Computed values

DD-PBE0 gives SrCa3S4 in Cmmm a theoretical minimum direct band gap of 3.750 eV.
HSE06 predicts that ordered AgCuAl₀.₅In₀.₅GaSe₂Te₂ in C2, No. 5 (+2% biaxial strain in the (100) plane, other dimensions held) has a theoretical energy band gap of 1.10 eV.
EAM (force field) predicts that Ag₃Cu₄ in I4/mmm, No. 139 (remark: doubtful: it relaxed to a cell whose proportions differ from the given one's by over 8%) has a K_0 of 128 GPa.
PBEsol predicts that Ta₂TiGe in Cmcm, No. 63 has a K_0 of 182 GPa.
r2SCAN predicts that Zr₃O in P6₃22, No. 182 (at 20 GPa) has a relative change in volume ΔV/V_0 of -10.84 %.
rMGGAC gives WTa₂S₂Te₄ in P3m1, No. 156 an average DOS within approximately ±0.2 eV of the Fermi level of 0.762 states/eV per atom.
HSEsol gives a freestanding sheet of SnInSbTe₄ a theoretical energy band gap of 0.58 eV.
PBEsol predicts that UPd₅Al₂ in I4/mmm, No. 139 (+0.75% biaxial strain in the (110) plane) (remark: doubtful: the result may have an error that comes from the set-up or the analysis) has a maximum spin magnetic moment on a single atom of 1.918 μB.
r2SCAN predicts that Sr₂HfNbSe₆ in P4/mmm, No. 123 has a reflectance (589 nm) of 46.28 %, a real refractive index (589 nm) of 2.801, an optical constant k at λ = 589 nm of 2.531, a real refractive index (193 nm) of 1.590 and an optical constant k at λ = 193 nm of 1.470.
LDA gives TiAgCu₂ in Pmm2, No. 25 (remark: doubtful: it includes the strain energy of another functional's geometry) a formation energy from the elements of 0.12 eV atom⁻¹.
r2SCAN predicts that SrIrRhO₆ in P312, No. 149 has a length of lattice vector a of 5.253 angstrom, a c lattice constant of 5.238 angstrom, a density of 6.350 g cm⁻³ and a mean nearest-neighbour distance of 2.008 angstrom.
PET-OMat-S (machine-learned potential) predicts that ordered Rb₀.₅Na₀.₅PbSb in P3m1, No. 156 has a c44 of 9.58 GPa, a Poisson's ratio (Voigt–Reuss–Hill average) of 0.276, a speed of sound (longitudinal, polycrystalline) of 2.249 km s⁻¹, a transverse sound velocity v_t of the polycrystalline aggregate of 1.252 km s⁻¹ and a Debye temperature (elastic) of 123.3 K.
Measurements on AlH3 (R-3c) at ambient pressure find a = 4.449, c = 11.804 Å (powder) and a density of 1.48 g/cm³. PBEsol predicts that alpha-AlH₃ (at 10 GPa) has a length of lattice vector a of 4.047 angstrom, a c lattice constant of 11.34 angstrom, a density of 1.858 g cm⁻³, a mean nearest-neighbour distance of 1.689 angstrom, a min. H–1NN distance of 1.689 angstrom and a d_max from H to its first coordination shell of 1.689 angstrom.
HSE06 predicts that SrPbHf2O6 in Imm2 (-1.5% biaxial strain in the (100) plane) has a theoretical energy band gap of 4.71 eV.
MACE-MPA-0 (machine-learned potential) predicts that InCdBi in Pnma has an average volume per atom of 28.9 Å^3/atom.
MACE-MPA-0 (machine-learned potential) gives NiSnN₂ in I-42d, No. 122 (remark: without LO-TO splitting) a highest Γ-point phonon frequency of 412 cm^-1.